{"compound": "H₂PbAlO₂F₃", "space_group": "P1̄, No. 2", "system": "neutral fluorine self-interstitial (Fᵢ), 36 atoms/cell", "method": "DSH", "computed largest energy gap near the Fermi level [eV]": 4.620, "computed E_gap (HOMO-LUMO) [eV]": 3.185, "cell spin magnetic moment [μB]": 1, "maximum local spin moment [μB]": 0.234}
{"compound": "ordered ZnSn₀.₅Si₀.₅P₂", "space_group": "I4̄, No. 82", "system": "lead atom occupying a silicon lattice site (Pb_Si), site fraction 1/5", "method": "LDA", "computed largest energy gap near the Fermi level [eV]": 1.216, "computed E_gap (HOMO-LUMO) [eV]": 1.216}
{"compound": "sinoite (Si₂N₂O)", "method": "evGW0@r²SCAN", "computed largest energy gap near the Fermi level [eV]": 7.368, "computed E_gap (HOMO-LUMO) [eV]": 7.368}
{"compound": "orthorhombic ZnSiN₂", "system": "ruthenium atom occupying a zinc lattice site (Ru_Zn), 25% Ru doping", "method": "PBE0", "remark": "doubtful", "computed largest energy gap near the Fermi level [eV]": 1.598, "computed E_gap (HOMO-LUMO) [eV]": 1.598}
{"compound": "rutile SnO2", "space_group": "P42/mnm", "method": "r²SCANh", "computed largest energy gap near the Fermi level [eV]": 2.799, "computed E_gap (HOMO-LUMO) [eV]": 2.799, "expt.": "band gap 3.5 eV (rutile)"}
{"compound": "sodium calcium lutetium hydride NaCaLuH₆", "space_group": "P6̄, No. 174", "system": "neutral hydrogen monovacancy (V_H) (10-fold site), 27 atoms/cell", "method": "HSE06", "computed largest energy gap near the Fermi level [eV]": 2.331, "computed E_gap (HOMO-LUMO) [eV]": 1.383, "cell spin magnetic moment [μB]": 1, "maximum local spin moment [μB]": 0.057}
{"compound": "Tl₂CO₃", "space_group": "C2/m, No. 12", "method": "WC", "computed largest energy gap near the Fermi level [eV]": 2.862, "computed E_gap (HOMO-LUMO) [eV]": 2.862}
{"compound": "Sr2PbO4-type Cd₂SnO₄", "system": "molybdenum atom occupying a tin lattice site (Mo_Sn), site fraction 1/4", "method": "ωB97X", "remark": "doubtful: the moment doesn't fit the electron count, so bands are partly filled on this k-mesh", "computed largest energy gap near the Fermi level [eV]": 2.442, "computed E_gap (HOMO-LUMO) [eV]": 0.000, "cell spin magnetic moment [μB]": 1.5, "maximum local spin moment [μB]": 1.351}
{"compound": "Mg2Cd5S5Se2", "space_group": "Cm", "system": "Cl substituting for S (site 5 of 5), 10% Cl", "method": "HSE06", "computed largest energy gap near the Fermi level [eV]": 1.940, "computed E_gap (HOMO-LUMO) [eV]": 0.000}
{"compound": "CaAl2O4", "space_group": "P21/m", "system": "Sr substituting for Ca, 1 in 4", "method": "HSE06", "computed largest energy gap near the Fermi level [eV]": 6.792, "computed E_gap (HOMO-LUMO) [eV]": 6.792}
{"compound": "ordered InGa₀.₅Al₀.₅S₃", "space_group": "C2/c, No. 15", "system": "germanium atom occupying a gallium lattice site (Ge_Ga), site fraction 1/4", "method": "HSE06", "remark": "doubtful: the k-mesh, or the interpolation on it, may be too coarse", "computed largest energy gap near the Fermi level [eV]": 2.083}
{"compound": "orthorhombic LaScO₃", "system": "phosphorus atom occupying an oxygen lattice site (P_O) (5-fold site), 4.17% P doping", "method": "B3LYP", "computed largest energy gap near the Fermi level [eV]": 2.487, "computed E_gap (HOMO-LUMO) [eV]": 1.871, "cell spin magnetic moment [μB]": 1, "maximum local spin moment [μB]": 0.462, "expt.": "undoped LaScO3 (Pnma): band gap 6.0 eV (onset of optical conductivity)"}